First-principles data

PbAs2O6 in P-31m by PBE0 → theoretical bandgap energy 4.10 eV
TaNO in C2/m by HSE06@PBE → theoretical bandgap energy 3.52 eV; vs measured: band gap = 2.03 eV (powder, optical)
trigonal SiGe in P-3m1, no. 164 by LDA → theoretical bandgap energy 0.00 eV; vs measured: Si0.5Ge0.5 (alloy, amorphous): optical gap = 1.45 eV (film, hydrogenated a-Si,Ge:H, about 50 at.% Ge, glow discharge, Tauc plot)
WSiC2 in P63mc, (11-20) surface, 7.7 Å film by PW91 → theoretical bandgap energy 0.00 eV
triclinic Ga4Se3S3 in P1, no. 1 by PBE+D4 → theoretical bandgap energy 1.07 eV
InGaBi2, (001) film, about 15 Å thick by LDA → theoretical bandgap energy 0.00 eV
2H-GaP, (10-10) surface, film thickness 13.4 Å by HSE06@PBE → theoretical bandgap energy 2.06 eV; vs measured: GaP (P63mc): band gap = 2.19 eV (nanostructure, film, 10 K, photoluminescence excitation)
cubic Cu2O in Pn-3m, no. 224, (111) surface, film thickness 9.8 Å by PBEsol+U → theoretical bandgap energy 0.82 eV; vs measured: bulk Cu2O (cuprite, Pn-3m): band gap = 2.17 eV
Sn3SeTe2 in P-3m1, (10-10) surface, 15.1 Å film by LAK → theoretical bandgap energy 0.21 eV
WMo2S6 in Cm, sheet, 2 layers by HSE06@PBE → theoretical bandgap energy 1.82 eV
rhombohedral Al2PAs in R3m, no. 160, (11-20) surface, film thickness 6.0 Å by SCAN → theoretical bandgap energy 0.55 eV
tetragonal CaMnSi in P4/nmm, no. 129 by PBE+D2 → theoretical bandgap energy 0.00 eV
2H-PbI2, freestanding sheet, 3 layers thick by PBE+D3(BJ) → theoretical bandgap energy 2.32 eV; vs measured: bulk PbI2 (P-3m1): band gap = 2.5 eV (earlier measurements by other methods)
tetragonal BaPbTi2O6 in P4mm, no. 99 by r2SCANh → theoretical bandgap energy 3.01 eV
rhombohedral SnBiSbTe4 in R3m, no. 160 by HSE06 → theoretical bandgap energy 0.49 eV
rhombohedral PbMgSSe in R3m, no. 160 by PBE → theoretical bandgap energy 0.81 eV
wurtzite MgTe, (10-10) surface, film thickness 4.0 Å by LDA → theoretical bandgap energy 2.73 eV; vs measured: bulk MgTe (β, wurtzite, P63mc): band gap = 3.49 eV (direct)
MgSiO3, slab cut parallel to the (100) plane, ca. 10 Å thick, in the ordered crystal's own setting, outermost Si sites occupied by Ti by vdW-DF2 → theoretical bandgap energy 3.03 eV
Zn2STe in P3m1, (11-20) surface, 6.1 Å film by revPBE → theoretical bandgap energy 2.34 eV; vs measured: bulk ZnS0.5Te0.5 (alloy): band gap = 2.36 eV
monoclinic In2Ga3AlAs6 in Cm, no. 8 by HSE06 → theoretical bandgap energy 1.03 eV
tetragonal Co2NiAl in I4/mmm, no. 139, (100) surface, film thickness 5.3 Å by PBEsol → theoretical bandgap energy 0.00 eV
2H-SiC in P6_3mc, no. 186, (10-10) surface, slab thickness 13.3 Å, H-passivated by PBE+D3 → theoretical bandgap energy 2.62 eV; vs measured: bulk SiC (2H, P63mc): band gap = 3.33 eV
BaSi2, slab cut parallel to the (11-20) plane, thickness ~10 Å, Y replacing the outermost Ba atoms by PBE → theoretical bandgap energy 0.00 eV
Al3P2As in I-4m2, (100) surface, 7.9 Å film by HSE06@PBE → theoretical bandgap energy 2.01 eV